Within LDA, As substituting for Se (site 8 of 9) in Cd10SSe9 (P1) (1 in 18) (remark: doubtful: the moment doesn't fit the electron count, so bands are partly filled on this k-mesh) is found to have a net spin moment of the cell of 0.555 μB and a largest spin moment on one atom of 0.253 μB.
Within SevenNet-l3i5 (machine-learned potential), Ca3La3Pb2 (R-3m) is found to have a bulk modulus of 32 GPa.
Within PBE, a (10-10) slab of Na2LiGa3S3Se3 (P31m) (t_film = 5.6 Å) (remark: doubtful: the cells may differ in a second way, such as a distortion that only some of them made, so their differences needn't come from the stated change) is found to have a mean distance to the nearest neighbour of 2.419 Å, a distance between the film's outermost nuclei of 5.162 Å and a shortest distance between two atoms of 2.201 Å.
A freestanding sheet of monoclinic gallium telluride (C2/m) (2-layer-thick film) was studied in PBE+D3(BJ), where its ionization energy equals 4.91 eV. Measurements on GaTe (C2/m) find an ionisation energy of 4.95 eV.
The Bi(Se) defect (6-fold site) in a sheet of Sb4SSe2Te3 (substituted fraction x = 1/4) was studied in r2SCAN (remark: doubtful), where its work function equals 5.27 eV.
Within r2SCAN+rVV10, TiNiSi2 (Pmn21) is found to have a density of states within about 0.2 eV of the Fermi level of 0.317 states/eV per atom.
Ta4Nb2CN2 (C2) was studied in PET-OMat-S (machine-learned potential), where its transverse speed of sound in a polycrystal equals 2.889 km/s and its elastic Debye temperature equals 401.9 K.
Within PBEsol, Co2Sb (P4/nmm) is found to have a volume of 13.8 Å³/atom.
Within PBE, the (11-20) surface of PbSnSSe (R3m) (8.5 Å film) is found to have a surface energy of 0.17 J/m2.
Al2TaNbO8 (Cm) was studied in HSE06, where its calculated band gap equals 5.23 eV.
Within r2SCAN, Ge3SnSi2N8 (C2) (remark: doubtful: it includes the strain energy of another functional's geometry) is found to have an energy of mixing from Ge3Si3N8 and Ge3Sn3N8 in the C2 structure of 17.59 meV/atom.
Within PBE, CoPdNi (I4mm) is found to have a bulk modulus of 186 GPa.
Within SevenNet-l3i5+D3(BJ) (machine-learned potential), a freestanding sheet of 2H epsilon-gallium selenide (1 layer thick) is found to have a cleavage energy of 0.31 J/m2.
Within MACE-MPA-0 (machine-learned potential), Ta2O5 (tantalum pentoxide) (Pmmn) (remark: doubtful) is found to have a volume of 14.2 Å³/atom. Experimentally, Ta2O5 (Pmmm) has a volume of 12.73 Å³/atom (diffraction).
Ta3Nb3Fe7 (R3m) was studied in SevenNet-l3i5 (machine-learned potential), where its shear modulus (Hill average) equals 66.70 GPa, its Young's modulus (Hill average) equals 179.8 GPa, its highest zone-centre vibration of the computed cell equals 312.7 cm⁻¹, its energy of mixing from Ta6Fe7 and Nb6Fe7 in the R-3m structure equals 0.297 meV/atom, its Poisson's ratio (Hill average) equals 0.348 and its longitudinal speed of sound in a polycrystal equals 5.104 km/s.
Within PBE, Y3GaO6 (R3) is found to have a transverse speed of sound in a polycrystal of 3.286 km/s and an elastic Debye temperature of 460.9 K.
Within PBEsol, the (001) surface of orthorhombic PtSi (Pnma) (8.9 Å film) is found to have a density of states within about 0.2 eV of the Fermi level of 0.387 states/eV per atom.
Within PBEsol, the (010) surface of TiMoSi2 (P-6m2) (7.3 Å film) is found to have a work function of 3.82 eV.
A (010) slab of α-PbO2-type germanium dioxide (Pbcn) (t_film = 13.5 Å) was studied in PBE, where its surface energy equals 1.22 J/m2.
The (10-10) surface of SnPb2SeTe2 (P-3m1) (7.7 Å film) was studied in HSE06, where its calculated band gap equals 1.00 eV.
A (11-20) slab of In2AlNP2 (P3m1) (t_film = 5.8 Å) was studied in PBEsol+D3(BJ), where its ionization energy equals 4.98 eV.
Within r2SCAN, the Mg(Ag) defect (4-fold site) in Ag3VO4 (silver orthovanadate) (P-1) (substituted fraction x = 1/12) is found to have a calculated widest gap near the Fermi level of 0.907 eV and a calculated gap between filled and empty levels of 0.000 eV.
Within r2SCAN+rVV10, I substituting for Te in a sheet of HfSiTe (under +0.5% of biaxial strain in its plane, 1 in 8) (remark: doubtful) is found to have a work function of 4.71 eV.
Within vdW-DF-C09, the neutral Sn(Si) defect in ordered Sn0.75Si0.25C (P-43m) (32-atom cell, chemical potentials of the pure elements) (remark: doubtful: it includes the strain energy of another functional's geometry) is found to have a formation energy of 2.44 eV.
HfZrCN (R3m) was studied in PBEsol, where its density of states within about 0.2 eV of the Fermi level equals 0.237 states/eV per atom and its mean Fermi velocity equals 8.512 10⁵ m/s.
The neutral V(O) defect (site 2 of 4) in LaYNb2O8 (C2) (24-atom cell, chemical potentials of the pure elements) was studied in PBEsol, where its formation energy equals 5.83 eV.
A (010) slab of Y2AlSnSi2 (C2/m) (t_film = 6.2 Å) was studied in revPBE, where its work function equals 3.36 eV.
Within PBE, a (010) slab of ordered Ge0.5Sn0.5O2 (Cmmm) (t_film = 13.3 Å) is found to have a surface energy of 0.93 J/m2.
W3MoSSe7 (P3m1) was studied in HSE06@PBE, where its calculated widest gap near the Fermi level equals 1.196 eV and its calculated gap between filled and empty levels equals 1.196 eV.
Within LDA, a (010) slab of Co3B (tricobalt boride) (Pnma) (t_film = 9.8 Å) is found to have a density of states within about 0.2 eV of the Fermi level of 1.254 states/eV per atom, a spin polarisation near the Fermi level of -60.79 % and a largest spin moment on one atom of 1.373 μB.
The (100) surface of HfTiO4 (C2/m) (18.3 Å film) was studied in r2SCAN+D3(BJ)-ATM, where its ionization energy equals 5.96 eV.
A (0001) slab of δ-Al3Ni2 (t_film = 19.6 Å) was studied in WC (remark: doubtful: it includes the strain energy of another functional's geometry), where its surface energy equals 1.83 J/m2.